Calculated properties

HSE06 predicts that Te3SeO8 (space group C2, monoclinic) (at 4 GPa) has a lowest optical phonon at the zone centre (negative if imaginary) of 60.52 cm⁻¹.
HISS predicts that Cu3Au-type Pt3In has a lowest optical phonon at the zone centre (negative if imaginary) of 111.2 cm⁻¹.
PBEsol gives wurtzite ZnTe (space group P63mc, hexagonal) ((10-10) plane strained biaxially by +1.5%) a lowest optical phonon at the zone centre (negative if imaginary) of 41.10 cm⁻¹, a mean lattice thermal conductivity at 300 K of 15.19 W/(m K), a lattice thermal conductivity across the c axis at 300 K of 15.21 W/(m K), a lattice thermal conductivity along the c axis at 300 K of 15.14 W/(m K) and a mean lattice thermal conductivity at 300 K with a single isotope of each element of 15.68 W/(m K). Experiment gives unstrained ZnTe (F-43m) a thermal conductivity of 0.18 W/(cm K) (300 K, lattice part) and a thermal conductivity of 18 W/(m K) (300 K). Experiment gives unstrained ZnTe (cubic, F-43m) a thermal conductivity of 0.18 W/(cm K) (300 K).
PBEsol gives In3GaP4 (indium gallium phosphide) (space group P-4m2, tetragonal) a lowest optical phonon at the zone centre (negative if imaginary) of 58.51 cm⁻¹.
PBEsol predicts that MoSi2-type Au2Al (space group I4/mmm, tetragonal) ((110) plane strained biaxially by +2%) has a lowest optical phonon at the zone centre (negative if imaginary) of 70.00 cm⁻¹.
MACE-MPA-0 (machine-learned potential) gives C49 HfSi2 (at 8 GPa) a lowest optical phonon at the zone centre (negative if imaginary) of 110.6 cm⁻¹.
r2SCAN gives Mg2SSe (space group P-4m2, tetragonal) a lowest optical phonon at the zone centre (negative if imaginary) of 108.7 cm⁻¹, a mean lattice thermal conductivity at 300 K of 20.83 W/(m K), a lattice thermal conductivity across the c axis at 300 K of 22.36 W/(m K), a lattice thermal conductivity along the c axis at 300 K of 17.77 W/(m K) and a mean lattice thermal conductivity at 300 K with a single isotope of each element of 22.32 W/(m K).
LDA gives RbInO2 (rubidium indium oxide) (space group R-3m, rhombohedral) a lowest optical phonon at the zone centre (negative if imaginary) of 90.22 cm⁻¹.
HSE06 gives CsAuMgTe2 (space group Cmme) (-1.5% biaxial strain in the (010) plane) a lowest optical phonon at the zone centre (negative if imaginary) of 15.72 cm⁻¹.
Stillinger-Weber (force field) gives Cd3ZnSe4 (cadmium zinc selenide) (space group Amm2, orthorhombic) (+3.6% [010]/[100] shear strain) a lowest optical phonon at the zone centre (negative if imaginary) of 72.95 cm⁻¹.
PBEsol predicts that alpha-quartz SiO2 (space group P3221) has a lowest optical phonon at the zone centre (negative if imaginary) of 119.4 cm⁻¹, a mean lattice thermal conductivity at 300 K of 4.952 W/(m K), a lattice thermal conductivity across the c axis at 300 K of 3.938 W/(m K), a lattice thermal conductivity along the c axis at 300 K of 6.978 W/(m K) and a mean lattice thermal conductivity at 300 K with a single isotope of each element of 4.961 W/(m K). Experiment gives it a thermal conductivity of 7.69 W/(m K) (alpha-quartz, polycrystal, 298 K), a thermal conductivity of 6.8 W/(m K) (α-quartz, single crystal, in the basal plane, 273 K) and a thermal conductivity of 11 W/(m K) (quartz, single crystal, along c, 273 to 290 K).
r2SCAN gives K3ClBr2 (space group P-3m1, trigonal) (at 1.5 GPa) a lowest optical phonon at the zone centre (negative if imaginary) of 68.35 cm⁻¹, a mean electronic relative permittivity of 2.468, a long-wavelength refractive index (mean over directions) of 1.571 and a birefringence (extraordinary less ordinary index) of -0.002.